SevenNet-0 (machine-learned potential) run on As1 Ga3 N5 Sb3 [P3m1, no. 156] (remark: without LO-TO splitting) finished: ω_max(Γ) = 538 cm-1
PET-OMAD-S (machine-learned potential) run on Ni1 O6 S1 Sr1 [P312, no. 149], +1% biaxial strain in (0001), no Poisson relaxation finished: energy difference ΔE with respect to the unstrained lattice = 2.557 meV per atom, mean in-plane stress σ∥ (positive = tensile) = 3.535 GPa
PET-MAD-S 1.6+D3(BJ) (machine-learned potential) run on Zr2TiS3Se3 [R3], +0.5% uniaxial strain along [11-20] finished: volume per atom = 22.9 A^3/atom
HSE06 run on SrGaTaO5 [C2/c], +0.75% uniaxial strain along [010] finished: calculated bandgap energy = 5.19 eV
PBEsol run on body-centered cubic Al, pressurized to 10 GPa finished: volume per atom = 14.9 A^3/atom; vs measured: Al (Fm-3m) at ambient pressure: volume 16.41 Å³/atom (diffraction)
PBEsol run on P1 Se1 U1 [P4/nmm, no. 129], +1.6% uniaxial strain parallel to [001] finished: volume per atom = 19.9 A^3/atom; vs measured: unstrained P1 Se1 U1 (P4/nmm): volume 21.30 Å³/atom (diffraction)
HSE06 run on Ag2 Cs2 Se4 Zr1 [C222, no. 21] finished: density = 4.982 g cm⁻³, ⟨dNN⟩ = 2.845 Å, a-axis length = 6.379 Å, b = 14.61 Å, unit-cell edge length c = 6.358 Å, Ag-site bond length averaged over the 4 nearest neighbours = 2.710 Å
PBEsol run on Fe2 O4 Sr1 [Imma, no. 74] finished: ΔEf = -1.58 eV atom⁻¹
PBEsol run on ordered RbKAgAs0.5P0.5 [P1, no. 1], ordered P1 structure with 67% unlike-atom pairs finished: relative energy E_rel (reference: Pm ordering) = 0.141 meV per atom
WC run on ordered In0.8Al0.2N [Cm, no. 8] (remark: doubtful: it includes the strain energy of another functional's geometry) finished: ΔEf = -0.39 eV atom⁻¹
r²SCAN+SOC run on Cu1 Ir1 Nb2 Ti2 [P4/mmm, no. 123] finished: ΔEf = -0.28 eV atom⁻¹
rVV10 run on C44H34N2S6 [P-1, no. 2] finished: density = 1.509 g cm⁻³, ⟨dNN⟩ = 1.217 Å, a-axis length = 4.247 Å, b = 13.50 Å, unit-cell edge length c = 16.03 Å, average distance from the S site to its first coordination shell = 1.736 Å
HISS run on Al1 C2 Sn1 Zr6 [Fm-3m, no. 225] finished: calculated bandgap energy = 0.00 eV
HSE06 run on corundum-type In2O3 [R-3c, no. 167] finished: calculated bandgap energy = 2.76 eV; vs measured: optical gap 3.7 eV (corundum (α))
SCAN run on As2 Cd1 La1 Li1 [P3m1, no. 156] finished: average electron effective mass = 0.52 m_e
PBEsol run on Br4 Cs2 O2 U1 [C2/m, no. 12] finished: G_VRH = 4.63 GPa, VRH-averaged elastic modulus E = 12.39 GPa, Hill-averaged Poisson ratio = 0.337, longitudinal sound velocity vl (polycrystalline) = 1.956 km/s, vt (polycrystal) = 0.971 km/s
r²SCAN+D3(BJ)-ATM run on C5H5BO4 [P21/c], -1.2% biaxial strain in the (001) plane finished: calculated bandgap energy = 2.68 eV
revTPSS run on C2 Cr1 N2 W3 [P-6m2, no. 187] finished: calculated bandgap energy = 0.00 eV
LDA run on Au5 Mn1 [Pmmn, no. 59], (100)-plane biaxial strain: +2.4% finished: magnetic moment = 0.70 μB per atom
r2SCAN run on PdNiCuSn [Pmmm] finished: calculated bandgap energy = 0.00 eV
r2SCAN run on MoNbCo2Si4 [P-4m2] finished: density of electronic states g(E) within roughly 0.2 eV on either side of the Fermi level = 0.840 states/eV per atom
HSE06 run on chalcopyrite LiInS2 finished: calculated lowest direct band-gap energy E_dir = 3.312 eV; vs measured: LiInS2 (orthorhombic, Pna21): band gap 3.57 eV
SevenNet-0 (machine-learned potential) run on In2 Rh1 [I4/mcm, no. 140] finished: volume per atom = 20.8 A^3/atom
HSE06 run on As2 Ni1 W1 [P63/mmc, no. 194], using the NiWP2 cell parameters finished: density of electronic states g(E) within roughly 0.2 eV on either side of the Fermi level = 0.177 states/eV per atom, G_VRH = 132.3 GPa, VRH-averaged elastic modulus E = 348.6 GPa, elastic constant C11 = 423.9 GPa, elastic constant C12 = 235.1 GPa, elastic constant C13 = 273.8 GPa